Calculations on triclinic In2Ag4B2PSe7 (P1) (middle dopant–dopant configuration) with HSE yield a calculated largest Eg near the Fermi energy of 0.907 eV and a calculated occupied-unoccupied gap of 0.231 eV.
When CeSF (P4/nmm) is measured, a = 4.001, c = 6.962 Å (single crystal, 293 K, single-crystal X-ray diffraction). Calculations on tetragonal cerium fluorosulfide (CeSF) (P4/nmm) with GGA-PBEsol yield a cell parameter a of 3.886 angstrom and a lattice parameter c of 6.899 angstrom.
With r²SCAN, we obtain for orthorhombic RuCo3Ni (Cmcm) a mean density of states in a window of roughly ±0.4 eV centred on EF of 1.023 states/eV per atom, a near-EF spin polarization of -37.06 % and a largest local spin magnetic moment μ_spin of 1.927 Bohr magnetons.
Calculations on a Ga_In center in tetragonal InAgZr2 (I4/mmm) (1/8 substitution) with HSE yield a mean density of states in a window of roughly ±0.4 eV centred on EF of 0.758 states/eV per atom.
With HSE, we obtain for an O_i× center in orthorhombic Ta2SrNaO6 (Cmmm) (30-atom cell, μi = μi(pure element)) (remark: doubtful: it includes the strain energy of another functional's geometry) an E_form of -1.00 eV.
With HSE, we obtain for orthorhombic Ga7InP2As6 (Cmm2) a calculated largest Eg near the Fermi energy of 1.437 eV and a calculated occupied-unoccupied gap of 1.437 eV.
With rev-vdW-DF2, we obtain for tetragonal Cr2LaP2 (I4/mmm) (remark: doubtful: it includes the strain energy of another functional's geometry) a formation energy of -0.81 eV per atom.
Calculations on a (100) slab of dinickel silicide (Ni2Si) (thickness of about 8 Å, with substitution of the outermost Ni by Pt) with GGA-PBEsol yield a workfunction of 5.11 eV.
With GGA-PBEsol, we obtain for monoclinic Cu2PtPdO4 (P2/m) a mean density of states in a window of roughly ±0.4 eV centred on EF of 0.775 states/eV per atom and a ΔE_mix vs. R-3m PtCuO2 and R-3m PdCuO2 of -2.386 meV atom⁻¹.
Calculations on monoclinic TiSc4O4Se4 (100) (C2/m) (13.1 Å slab) with vdW-DF-C09 yield a mean density of states in a window of roughly ±0.2 eV centred on EF of 0.154 states/eV per atom.
Calculations on a Cd_Mg center in tetragonal magnesium acetylide (MgC2) (P42/mnm) (1/16 substitution) with GGA-PBEsol yield an energy of substitution of 1.99 eV.
With PET-OMat-S (machine-learned potential), we obtain for cubic AlCuNiTi (F-43m) a formation energy of -0.49 eV per atom.
With r²SCAN, we obtain for orthorhombic Zn8Pt2Mn (010) (Immm) (7.0 Å slab) (remark: not the ground state) a surface formation energy of 0.91 J/m^2.
With mBEEF, we obtain for tetragonal Mg5STe4 (100) (I-4m2) (4.5 Å slab) (remark: doubtful: the cells may differ in a second way, such as a distortion that only some of them made, so their differences needn't come from the stated change) an electron affinity (EA) of 3.03 eV.
With GGA-PBEsol, we obtain for tetragonal Zr4ScN5 (110) (I4/m) (15.2 Å slab) a workfunction of 2.38 eV.
Calculations on a V_O× center (next to 2 Ta) in trigonal Ta2FeBa3O9 (P-3m1) (30 atoms per supercell) with r²SCAN+rVV10 yield a mean density of states in a window of roughly ±0.4 eV centred on EF of 0.122 states/eV per atom, a near-EF spin polarization of -54.36 %, a total spin moment per cell of 7.619 Bohr magnetons and a largest local spin magnetic moment μ_spin of 3.554 Bohr magnetons.
Calculations on monoclinic V5TaC6 (010) (C2/m) (13.3 Å slab) with r²SCAN+D3(BJ) yield a mean density of states in a window of roughly ±0.2 eV centred on EF of 0.510 states/eV per atom.
Calculations on Sb substituting for Si in MgPtSi (Pnma) (1 in 16) with r²SCAN+D3(BJ)+SOC yield a mean density of states in a window of roughly ±0.4 eV centred on EF of 0.283 states/eV per atom.
Calculations on a Ni_Al× center (site 3 of 3) in tetragonal Al8NiSc2 (P4/mmm) (44 atoms per supercell) with HSE yield a mean density of states in a window of roughly ±0.4 eV centred on EF of 0.254 states/eV per atom.
With r²SCAN, we obtain for cubic antiperovskite Ca3GeO (Pm-3m) a G_Hill of 55.33 GPa, a polycrystalline Young's modulus (Hill) of 129.1 GPa, a c11 of 141.2 GPa, a c12 of 26.07 GPa, a c44 of 53.88 GPa and a ν (Hill average) of 0.166.
With GGA-PBEsol, we obtain for orthorhombic TiNb2HfO8 (Cmm2) a net magnetization of 0.13 μB/atom.
With r²SCAN+SOC, we obtain for rhombohedral Sc2Y3 (11-20) (R-3m) (5.1 Å slab) a calculated electronic band gap of 0.00 eV.
With r²SCAN, we obtain for a neutral vanadium-on-Sr antisite defect in rhombohedral V2Ni2SrO8 (R-3) (52-atom cell, μi = μi(pure element)) an E_form of 4.76 eV.
With RS-DDH, we obtain for Sc5CuS8 (F-43m) a calculated largest Eg near the Fermi energy of 2.101 eV and a calculated occupied-unoccupied gap of 2.101 eV.